| formula | space group | case | functional | result | measured |
|---|---|---|---|---|---|
| fluorite-type LaH2 | Fm-3m | - | DFT (LDA) | compression modulus 70 GPa | bulk modulus = 66.7 GPa (at room temperature, by high-pressure x-ray diffraction) |
| W2Ti2SeSTe6 | Pm | -0.75% biaxial strain in the (001) plane | optB88-vdW | density of states N(E) averaged over approximately E_F ± 0.4 eV 0.426 states/eV per atom; strain energy per atom 1.274 meV/atom; direction-averaged in-plane stress σ_ip (positive for tension) -0.987 GPa | - |
| Hg₄STe₂Se | Pmm2, No. 25 | - | MACE-MPA-0 (machine-learned potential) | frequency of the lowest Γ-point optical mode (negative values denote imaginary frequencies) 21.96 cm⁻¹ | - |
| Y3InN4 | I4/mmm | - | HSE03 | calculated energy band gap 1.63 eV | - |
| BaSrGe₂O₆ | P4/mmm, No. 123 | - | DFT-PBE | length of lattice vector a 3.911 angstrom; unit-cell parameter c 7.815 angstrom; D_calc 6.475 g/cc; average nearest-neighbor distance ⟨d_NN⟩ 2.103 angstrom | - |
| InGa₂Al₃P₆ | Cm, No. 8 | keeping the InGa₂Al₃As₆ lattice | r²SCAN+rVV10 | calculated smallest direct gap 1.661 eV | - |
| HfZrSi3Ge | Cm | - | DFT (r2SCAN) | D_calc 7.009 g/cc; average nearest-neighbor distance ⟨d_NN⟩ 2.579 angstrom; length of lattice vector a 7.405 angstrom; b lattice parameter 7.349 angstrom; unit-cell parameter c 7.656 angstrom; conventional-cell β 104.0 degrees | - |
| CrNbC₂ | P4/mmm, No. 123 | - | PET-OMat-S (machine-learned potential) | Voigt–Reuss–Hill shear modulus 129.1 GPa; modulus of elasticity (Hill average) 321.5 GPa; elastic constant C11 383.2 GPa; elastic constant C12 178.4 GPa; elastic constant C13 73.83 GPa; elastic constant C33 470.0 GPa | - |